Calculated properties

Crystal & Space group & Case & observed & Method & Result \\
\hline
ScBi (scandium monobismuthide) & Fm-3m, No. 225 & on the lattice of ScSb & - & PBE & elastic constant C44 20.47 GPa; Poisson's ratio (Hill average) 0.302; longitudinal speed of sound in a polycrystal 3.931 km/s; transverse speed of sound in a polycrystal 2.095 km/s; elastic Debye temperature 236.9 K \\
Ti4CN2 & I4/mmm & - & - & PET-MAD-S 1.6 (machine-learned potential) & elastic constant C44 137.0 GPa; Poisson's ratio (Hill average) 0.221; longitudinal speed of sound in a polycrystal 8.808 km/s; transverse speed of sound in a polycrystal 5.269 km/s; elastic Debye temperature 780.8 K \\
VMo3N4 & P-6m2, No. 187 & - & - & PET-OMAD-S (machine-learned potential) & elastic constant C44 141.7 GPa; Poisson's ratio (Hill average) 0.293; longitudinal speed of sound in a polycrystal 7.938 km/s; transverse speed of sound in a polycrystal 4.295 km/s; elastic Debye temperature 673.7 K \\
stannite-type CZGeSe & - & - & Debye temperature 260 K (polycrystal, from elastic constants, from ultrasonic pulse-echo speeds of sound) & PBEsol & elastic constant C44 40.20 GPa; Poisson's ratio (Hill average) 0.320; longitudinal speed of sound in a polycrystal 4.375 km/s; transverse speed of sound in a polycrystal 2.251 km/s; elastic Debye temperature 270.0 K \\
B2 W0.5Mo0.5 & - & - & - & PBEsol & elastic constant C44 130.1 GPa; Poisson's ratio (Hill average) 0.296; longitudinal speed of sound in a polycrystal 5.764 km/s; transverse speed of sound in a polycrystal 3.105 km/s; elastic Debye temperature 413.7 K \\
rock-salt rubidium bromide & Fm-3m, No. 225 & - & C44 3.84 GPa (300 K), Poisson's ratio 0.298 (NaCl structure, polycrystal, 298 K, Voigt-Reuss-Hill average of single-crystal constants, from single-crystal elastic constants), longitudinal speed of sound 2.587 km/s (NaCl structure, polycrystal, derived from elastic constants and density, VRH average), transverse speed of sound 1.387 km/s (rock salt, single crystal, 295 K, Hill average of single-crystal constants, ultrasonic pulse), Debye temperature 130 K (measured at about half the Debye temperature) & PBEsol & elastic constant C44 3.98 GPa; Poisson's ratio (Hill average) 0.287; longitudinal speed of sound in a polycrystal 2.608 km/s; transverse speed of sound in a polycrystal 1.426 km/s; elastic Debye temperature 138.2 K \\
CsCl-type CaTl & Pm-3m, No. 221 & - & - & LDA & elastic constant C44 36.76 GPa; Poisson's ratio (Hill average) 0.266; longitudinal speed of sound in a polycrystal 3.137 km/s; transverse speed of sound in a polycrystal 1.771 km/s; elastic Debye temperature 196.7 K \\
NaLi2As & Fm-3m, No. 225 & - & - & LDA & elastic constant C44 36.39 GPa; Poisson's ratio (Hill average) 0.198; longitudinal speed of sound in a polycrystal 5.168 km/s; transverse speed of sound in a polycrystal 3.171 km/s; elastic Debye temperature 417.7 K \\
LaAgSb2 & P4/nmm, No. 129 & at 2 GPa & LaAgSb2 (layered tetragonal Sb-square-net structure, P4/nmm) at ambient pressure: Debye temperature 260 K (single crystal, calorimetric, relaxation calorimetry) & PET-OMAD-S (machine-learned potential) & elastic constant C44 29.55 GPa; Poisson's ratio (Hill average) 0.307; longitudinal speed of sound in a polycrystal 3.726 km/s; transverse speed of sound in a polycrystal 1.967 km/s; elastic Debye temperature 224.6 K \\
BAl2As2Sb & I-4m2 & - & - & PET-OMAD-S+D3(BJ) (machine-learned potential) & elastic constant C44 50.67 GPa; Poisson's ratio (Hill average) 0.293; Vickers hardness (empirical estimate) 5.591 GPa; longitudinal speed of sound in a polycrystal 5.312 km/s; transverse speed of sound in a polycrystal 2.874 km/s; elastic Debye temperature 347.4 K \\
W & Im-3m & - & C44 160 GPa (bcc), Poisson's ratio 0.28 (bcc), longitudinal speed of sound 5.41 km/s (bulk (plate) velocity, drawn), transverse speed of sound 2840 m/s (bcc), Debye temperature 310 K (bcc, mean value) & PBE & elastic constant C44 144.2 GPa; Poisson's ratio (Hill average) 0.290; longitudinal speed of sound in a polycrystal 5.167 km/s; transverse speed of sound in a polycrystal 2.807 km/s; elastic Debye temperature 369.0 K \\
In (indium metal) & I4/mmm, No. 139 & - & C44 6.6 GPa (tetragonal) & PBEsol & elastic constant C44 12.32 GPa \\
InAlP2 & P3m1 & - & - & PET-OMAD-S (machine-learned potential) & elastic constant C44 28.91 GPa; Poisson's ratio (Hill average) 0.297; Vickers hardness (empirical estimate) 5.163 GPa; longitudinal speed of sound in a polycrystal 5.655 km/s; transverse speed of sound in a polycrystal 3.038 km/s; elastic Debye temperature 356.0 K \\
NaI (sodium iodide) & Fm-3m, No. 225 & - & C44 7.4 GPa (NaCl structure, single crystal, 298 K, adiabatic, ultrasonic), Poisson's ratio 0.274 (298.15 K), longitudinal speed of sound 2.731 km/s (NaCl structure, polycrystal, derived from elastic constants and density, VRH average), transverse speed of sound 1.518 km/s (NaCl structure, polycrystal, derived from elastic constants and density, VRH average), Debye temperature 163 K (single crystal, calorimetric, specific heat from 2.4 to 8 K) & PBEsol & elastic constant C44 6.73 GPa; Poisson's ratio (Hill average) 0.273; longitudinal speed of sound in a polycrystal 2.781 km/s; transverse speed of sound in a polycrystal 1.554 km/s; elastic Debye temperature 160.7 K \\
Hf2TaC2N & P-3m1 & - & - & SevenNet-l3i5 (machine-learned potential) & elastic constant C44 152.9 GPa; Poisson's ratio (Hill average) 0.280; longitudinal speed of sound in a polycrystal 5.801 km/s; transverse speed of sound in a polycrystal 3.208 km/s; elastic Debye temperature 466.8 K \\
ordered Mg0.5Cd0.5S & R3m, No. 160 & - & - & PET-OMAD-S (machine-learned potential) & elastic constant C44 14.79 GPa; Poisson's ratio (Hill average) 0.367; longitudinal speed of sound in a polycrystal 4.774 km/s; transverse speed of sound in a polycrystal 2.189 km/s; elastic Debye temperature 255.9 K \\